Computed values

HSE06 predicts that SrTeO4 (strontium tellurate) (space group Pbcn, no. 60) has a theoretical band gap of 4.41 eV.
HSE06 gives AlOF (aluminum oxyfluoride) (space group Pnma, no. 62) a theoretical band gap of 7.30 eV.
HSE06 predicts that Sr2Sc2(B2O5)(BO3)2 (space group P-1) has a theoretical band gap of 6.52 eV.
HSE06 gives La3N2Cl3 (space group Cmcm, no. 63) a theoretical band gap of 2.25 eV.
HSE06 predicts that SrSi7P10 (space group P1, no. 1) has a theoretical band gap of 1.36 eV.
DD-r2SCANH with spin-orbit coupling gives ordered Sb2Se1.5S1.5 (space group Pmc21, no. 26) a theoretical band gap of 1.39 eV. In the lab, Sb2Se1.5S1.5 (alloy, Pnma) shows a band gap of 1.33 eV (nanostructure, optical absorption).
HSE06 gives Al2SiSe (space group I-42d) a theoretical band gap of 1.77 eV.
r2SCAN+rVV10 predicts that BiTaO4 (bismuth tantalate) (space group Pbcn, no. 60) has a theoretical band gap of 3.30 eV. In experiments on BiTaO4 (phase not stated), the band gap is 2.7 eV.
HSE06 predicts that Mg3HgTe4 (space group I-42m) has a theoretical band gap of 2.24 eV.
r2SCAN gives SrTa2O6 (strontium metatantalate) (space group Imma, no. 74) a theoretical band gap of 3.10 eV. In experiments on SrTa2O6 (Pnma), the band gap is 4.4 eV (powder, diffuse-reflection absorption spectroscopy).
r2SCAN predicts that Pd5CuAs (space group P4/mmm, no. 123) has a theoretical band gap of 0.00 eV.
HSEsol predicts that MgCdSi2As4 (space group I-4, no. 82) has a theoretical band gap of 1.78 eV.